Calculated properties

At the DFT (PBEsol) level, ordered W$_{0.5}$Mo$_{0.5}$Ge(10-10) surface (P-3m1) (5.4 Å film) shows a mean density of states in a window of roughly ±0.2 eV centred on E$_{F}$ of 0.610 states/eV per atom.
In the lab, CaMnSi (P4/nmm) shows an ordered moment of 2.84 μB (powder, for Mn, neutron diffraction). According to r2SCAN+rVV10, CaMnSi (P4/nmm) has a mean density of states in a window of roughly ±0.2 eV centred on E$_{F}$ of 0.648 states/eV per atom, a spin polarization near the Fermi level of -47.00 % and a largest atomic spin magnetic moment of 2.493 μ_B.
According to DFT (PBEsol), delta-Ni$_{2}$Al$_{3}$ has a mean density of states in a window of roughly ±0.2 eV centred on E$_{F}$ of 0.271 states/eV per atom.
At the revPBE level, MnP-type nickel monosilicide shows a mean density of states in a window of roughly ±0.2 eV centred on E$_{F}$ of 0.259 states/eV per atom.
At the DFT (PBEsol) level, PdAuSn$_{8}$(010) surface (C222) (17.4 Å film) (remark: doubtful) shows a mean density of states in a window of roughly ±0.2 eV centred on E$_{F}$ of 0.450 states/eV per atom.
At the PW91 level, TaWSi$_{4}$(010) surface (Cmmm) (4.0 Å film) shows a mean density of states in a window of roughly ±0.2 eV centred on E$_{F}$ of 1.019 states/eV per atom.
According to r2SCAN+rVV10, indium(III) telluride (R-3m) has a mean density of states in a window of roughly ±0.2 eV centred on E$_{F}$ of 0.218 states/eV per atom.
At the DFT-LDA level, the (100) surface of RuB2 (Pmmn) (4.3 Å film) (remark: doubtful) shows a mean density of states in a window of roughly ±0.2 eV centred on E$_{F}$ of 0.464 states/eV per atom.
At the DFT (PBE) level, Pt$_{3}$Au$_{2}$Cu(100) surface (C2/m) (4.2 Å film) (remark: doubtful) shows a mean density of states in a window of roughly ±0.2 eV centred on E$_{F}$ of 0.928 states/eV per atom.
At the DFT (PBEsol) level, the (11-20) surface of TaNbN2 (P-6m2) (5.9 Å film) shows a mean density of states in a window of roughly ±0.2 eV centred on E$_{F}$ of 0.536 states/eV per atom.
At the DFT (PBEsol) level, CoNiGeSi$_{3}$(11-20) surface (R3m) (3.8 Å film) shows a mean density of states in a window of roughly ±0.2 eV centred on E$_{F}$ of 0.514 states/eV per atom.
At the DFT (PBE) level, Hf$_{2}$CN(010) surface (Pmmn) (9.2 Å film) shows a mean density of states in a window of roughly ±0.2 eV centred on E$_{F}$ of 0.122 states/eV per atom.